Ti4C3 (Cmmm)
functional: SCAN+rVV10
density of states within about 0.2 eV of the Fermi energy: 0.434 states/eV per atom

cubic Mn3Ga (Fm-3m)
functional: optB86b-vdW
density of states within about 0.2 eV of the Fermi energy: 1.135 states/eV per atom
mean Fermi velocity ⟨v_F⟩: 1.495 10⁵ m/s
maximum spin magnetic moment on a single atom: 2.613 μB
experiment: Mn3Ga (I4/mmm): ordered moment = 3 μB (powder, for Mn, neutron diffraction)

Si5C2Ge3 (R3m), at 6 GPa
functional: GFN1-xTB (tight binding)
density of states within about 0.2 eV of the Fermi energy: 0.132 states/eV per atom

scandium digermanide (Cmcm), +2% biaxial strain in the (001) plane
functional: AM05
density of states within about 0.2 eV of the Fermi energy: 0.436 states/eV per atom

MnP-type WP (Pnma), +1% uniaxial strain along [100]
functional: HSEsol
density of states within about 0.2 eV of the Fermi energy: 0.287 states/eV per atom

TiRhAg2 (I4/mmm), at 4.5 GPa
functional: OFR2
density of states within about 0.2 eV of the Fermi energy: 0.423 states/eV per atom
mean Fermi velocity ⟨v_F⟩: 3.996 10⁵ m/s

KErPo2 (P63/mmc)
functional: PBEsol
remark: doubtful
density of states within about 0.2 eV of the Fermi energy: 1.927 states/eV per atom

Sc4SbS4 (I4/m)
functional: r²SCAN
density of states within about 0.2 eV of the Fermi energy: 0.298 states/eV per atom

Ti3Ta (Cmcm), on the lattice of Ti3V
functional: r²SCAN
density of states within about 0.2 eV of the Fermi energy: 1.056 states/eV per atom

Zr4GaSiC2 (P-6m2)
functional: HSE06
density of states within about 0.2 eV of the Fermi energy: 0.285 states/eV per atom
isotropic shear modulus μ (Hill approximation): 103.6 GPa
E_VRH: 252.5 GPa
elastic stiffness c11: 286.9 GPa
elastic stiffness c12: 79.58 GPa
elastic stiffness c13: 86.55 GPa

SrCaAuGa (R3m)
functional: r²SCAN
density of states within about 0.2 eV of the Fermi energy: 0.673 states/eV per atom
mean Fermi velocity ⟨v_F⟩: 4.452 10⁵ m/s
Drude ħω_p (rms average over x, y and z): 3.971 eV
in-plane Drude plasma frequency: 4.061 eV
c-axis Drude plasma frequency: 3.784 eV
direction-averaged resistivity scaling figure of merit (ρ_0λ): 18.70 10⁻¹⁶ Ω m²

CSi7 (R3)
functional: vdW-DF-cx
density of states within about 0.2 eV of the Fermi energy: 0.124 states/eV per atom

Zr2AgSi (P4/mmm)
functional: HSE06
density of states within about 0.2 eV of the Fermi energy: 0.616 states/eV per atom
mean Fermi velocity ⟨v_F⟩: 4.419 10⁵ m/s
elastic stiffness c11: 166.2 GPa
elastic stiffness c12: 92.97 GPa
elastic stiffness c13: 82.87 GPa
elastic stiffness c33: 183.0 GPa

Zr2RuVN4 (P3m1), on the lattice of Zr2NbVN4
functional: MS-B86bl
density of states within about 0.2 eV of the Fermi energy: 0.552 states/eV per atom

Re3Sn (Pm-3n)
functional: LAK
density of states within about 0.2 eV of the Fermi energy: 1.006 states/eV per atom

TiVInC (P63mc)
functional: HSE06
density of states within about 0.2 eV of the Fermi energy: 0.327 states/eV per atom

LaCoP (I41md), +1.6% biaxial strain in the (001) plane, other dimensions held
functional: LDA
density of states within about 0.2 eV of the Fermi energy: 1.045 states/eV per atom
strain-induced change in total energy: 8.139 meV atom⁻¹
direction-averaged in-plane stress σ_ip (positive for tension): 4.279 GPa

ZrCu2Si2 (I4/mmm)
functional: LDA
density of states within about 0.2 eV of the Fermi energy: 0.261 states/eV per atom

B20 rhodium monogermanide (P2_13)
functional: PBEsol
remark: doubtful: the average over energy may be far from the value at the Fermi level itself, and can even change the other way
density of states within about 0.2 eV of the Fermi energy: 0.259 states/eV per atom

BaAsF (Cmcm), -2% biaxial strain in the (001) plane
functional: PBEsol
remark: doubtful
density of states within about 0.2 eV of the Fermi energy: 0.156 states/eV per atom

PtCoO2 (R-3m), +2.4% biaxial strain in the (0001) plane, other dimensions held
functional: PBEsol
remark: doubtful: the average over energy may be far from the value at the Fermi level itself, and can even change the other way
density of states within about 0.2 eV of the Fermi energy: 0.165 states/eV per atom

BaSrZn2SiSn (P3m1)
functional: HSE06
density of states within about 0.2 eV of the Fermi energy: 0.194 states/eV per atom

TiAgAl6 (P4/mmm), on the lattice of TiCuAl6
functional: PBEsol
density of states within about 0.2 eV of the Fermi energy: 0.573 states/eV per atom

WRh2Cu (I4/mmm)
functional: vdW-DF2
density of states within about 0.2 eV of the Fermi energy: 0.465 states/eV per atom
mean Fermi velocity ⟨v_F⟩: 5.453 10⁵ m/s

SrRhZn (P4/nmm)
functional: r²SCAN+rVV10
density of states within about 0.2 eV of the Fermi energy: 0.481 states/eV per atom

cubic antiperovskite Ca3AuN, +2.4% uniaxial strain along [001]
functional: optB88-vdW
density of states within about 0.2 eV of the Fermi energy: 0.520 states/eV per atom
strain-induced change in total energy: 4.030 meV atom⁻¹
uniaxial stress (tension positive): 2.362 GPa

MoTiSiGe3 (C2)
functional: BEEF-vdW
density of states within about 0.2 eV of the Fermi energy: 0.504 states/eV per atom

Mn2FeSi (P4/mmm)
functional: PBEsol+SOC
density of states within about 0.2 eV of the Fermi energy: 0.944 states/eV per atom
maximum spin magnetic moment on a single atom: 1.991 μB
maximum on-site orbital magnetic moment (absolute value): 0.042 μB

In2AlNSb2 (P3m1), at 6 GPa
functional: HSE06
density of states within about 0.2 eV of the Fermi energy: 0.099 states/eV per atom

ZrNbRe2 (P4/mmm), +1.12% shear strain between [100] and [001]
functional: PBEsol
density of states within about 0.2 eV of the Fermi energy: 0.588 states/eV per atom
mean Fermi velocity ⟨v_F⟩: 5.504 10⁵ m/s
strain-induced change in total energy: 0.619 meV atom⁻¹
τ: 1.089 GPa

Si5C (P3m1), +0.8% biaxial strain in the (0001) plane
functional: PBEsol
density of states within about 0.2 eV of the Fermi energy: 0.132 states/eV per atom
strain-induced change in total energy: 1.189 meV atom⁻¹
direction-averaged in-plane stress σ_ip (positive for tension): 1.407 GPa

ScCoRhSi2 (I-4m2)
functional: r²SCAN
density of states within about 0.2 eV of the Fermi energy: 0.421 states/eV per atom